Computed values

According to AM05, wolframite indium orthotantalate [#13] (under +2.25% shear between [100] and [010]) has a total energy per atom referenced to zero strain of 1.280 meV/atom and a shear stress τ of 1.503 GPa. According to r2SCAN, SnPb$_3$C$_2$Ge$_2$ [#25] has a density of states within about 0.2 eV of the Fermi energy of 0.253 states/eV per atom. At the PET-MAD-S 1.6 (machine-learned potential) level, VPtAl [#216] (remark: without LO-TO splitting) shows an ω$_{max}$(Γ) of 307 1/cm. According to SevenNet-0 (machine-learned potential), CaScCu$_2$Si$_2$ [#164] (remark: without LO-TO splitting) has an ω$_{max}$(Γ) of 302 1/cm. According to rMGGAC, AlNbO4 [C2/c] has a direction-averaged hole mass m$_h$ (harmonic mean) of 1.033 m_0. At the r2SCAN level, RbIrS$_2$ [#164] shows a direction-averaged hole mass m$_h$ (harmonic mean) of 0.950 m_0. According to HSE06+BSE, cubic double perovskite Ba$_2$ScTaO$_6$ has a binding energy of the first direct exciton of 0.606 eV and a refractive index n at 589 nm with electron-hole interaction of 2.204. At the PBEsol level, AgGa$_3$ [#123] shows a heat of formation of 0.03 eV/atom. When InP (F-43m) is measured, the volume is 25.27 Å³/atom (diffraction). At the PET-OMAD-S (machine-learned potential) level, wurtzite indium(III) phosphide shows a cell volume per atom of 25.4 Å^3/atom. According to HSE06, La$_2$NiZn [#38] (under 4.5 GPa) has a theoretical band-gap energy of 0.00 eV. At the PBEsol level, Sc3InYN5 [Imm2] shows a direction-averaged hole mass m$_h$ (harmonic mean) of 0.455 m_0, a modulus of rigidity (Hill average) of 129.9 GPa, a VRH Young's modulus of 318.5 GPa, a Poisson's ratio from the Hill-averaged bulk and shear moduli of 0.226 and a polycrystalline P-wave velocity of 8.081 km/s. According to DD-r²SCANH, Sc$_2$AlN$_3$ [#12] has a theoretical band-gap energy of 1.52 eV. At the PET-OMat-S+D3(BJ) (machine-learned potential) level, ZrVI$_6$ [#162] (remark: not the ground state) shows a lowest optical-branch frequency at the BZ center (negative for an imaginary mode) of 53.61 1/cm. At the LDA level, KNaYScTe$_4$ [#10] shows a cell volume per atom of 30.3 Å^3/atom. At the PBEsol level, TaVSi$_2$As$_2$ [#99] shows a heat of formation of -0.55 eV/atom. According to r2SCAN, Sc$_3$AuZn$_3$Si$_2$ [#189] has a theoretical band-gap energy of 0.00 eV. At the MACE-MPA-0 (machine-learned potential) level, MgCd$_3$Hg$_2$Te$_6$ [#156] shows a cell volume per atom of 36.6 Å^3/atom. According to PET-OMAD-S (machine-learned potential), ZnInCd$_3$ [#8] has a lowest optical-branch frequency at the BZ center (negative for an imaginary mode) of 47.14 1/cm. At the r2SCAN level, Ca2MnO3 [P-3m1] shows a largest on-site spin moment of 4.442 Bohr magnetons. At the r2SCAN level, YTiInGa [F-43m] (remark: not the ground state) shows a cell volume per atom of 21.4 Å^3/atom. According to SevenNet-l3i5 (machine-learned potential), yttrium selenide fluoride [#129] has a modulus of rigidity (Hill average) of 40.96 GPa, a VRH Young's modulus of 107.6 GPa, an elastic tensor component C$_{11}$ of 148.3 GPa, an elastic tensor component C$_{12}$ of 86.17 GPa, an elastic tensor component C$_{13}$ of 68.79 GPa and an elastic tensor component C$_{33}$ of 127.1 GPa. According to r2SCAN, ordered HfSi$_{0.5}$Ge$_{0.5}$O$_4$ [#21] has a crystal density of 6.912 g/cm^3, an average nearest-neighbor distance ⟨d$_{NN}$⟩ of 1.857 Å, a lattice parameter a of 5.330 Å, a b of 9.900 Å, a c-axis lattice parameter of 5.333 Å and a mean Si-site bond distance (CN = 6) of 1.830 Å. According to SevenNet-0 (machine-learned potential), RhAl$_3$ [#223] has a cell volume per atom of 14.9 Å^3/atom. At the WC level, MgZrN$_2$ [#141] (remark: doubtful: it includes the strain energy of another functional's geometry) shows a heat of formation of -1.52 eV/atom.